DFT results

As measured, C4H10N4O2 (P21/c) has a volume of 8.16 Å³/atom (173 K, diffraction). With rVV10, we obtain for C<sub>4</sub>H<sub>10</sub>N<sub>4</sub>O<sub>2</sub> (No. 14) a V/N of 8.0 Å3/atom.

With TM, we obtain for MgCd6ZnS8 (P-42m) (at 4 GPa) an effective mass of electrons of 0.17 mₑ.

Calculations on NbKS<sub>2</sub> (No. 187) with vdW-DF-C09 yield a hole conductivity effective mass (directional harmonic mean) of 0.516 mₑ, a G<sub>Hill</sub> of 50.97 GPa, a Hill Young's modulus E<sub>H</sub> of 126.7 GPa, a second-order elastic constant C<sub>11</sub> of 148.8 GPa and a second-order elastic constant C<sub>12</sub> of 55.41 GPa.

With Hartree-Fock, we obtain for Rb<sub>2</sub>HCl (No. 123) a computed E<sub>g</sub> (direct) of 10.34 eV.

With DFT-PBEsol, we obtain for CuCaO<sub>2</sub> (No. 65) (external pressure of 16 GPa) an electronic DOS in a window of about ±0.2 eV centered on the Fermi energy of 0.257 states/eV per atom.

Calculations on PtPd<sub>5</sub> (No. 189) with DFT-PBEsol yield a softest optical mode frequency at q = 0 (negative if unstable) of 67.44 cm-1.

Calculations on BeCaP<sub>2</sub>Te<sub>3</sub>Se<sub>3</sub> (No. 1) with HSE06+D3 yield a computed E<sub>g</sub> (direct) of 1.765 eV.

With DFT (LDA), we obtain for SbSe<sub>2</sub> (No. 205) (remark: doubtful: it includes the strain energy of another functional's geometry) an E<sub>form</sub> of -0.03 eV/atom.

Calculations on ordered CdS<sub>0.75</sub>Te<sub>0.25</sub> (No. 65) with DFT-r2SCAN yield a V/N of 22.3 Å3/atom.

With PET-MAD-S 1.6 (machine-learned potential), we obtain for AlGaIn4P6 (Cm, No. 8) (remark: without LO-TO splitting) a highest phonon wavenumber at q = 0 (without LO–TO splitting) of 405 cm-1.

Calculations on Pt<sub>3</sub>VSe<sub>6</sub>Te<sub>2</sub> (No. 156) with HSE06+D3(BJ) yield a highest spin magnetic moment among all atomic sites of 1.961 μB.

Calculations on Sn<sub>2</sub>HfSrO<sub>6</sub> (No. 216) with MACE-MPA-0 (machine-learned potential) yield a softest optical mode frequency at q = 0 (negative if unstable) of -167.9 cm-1.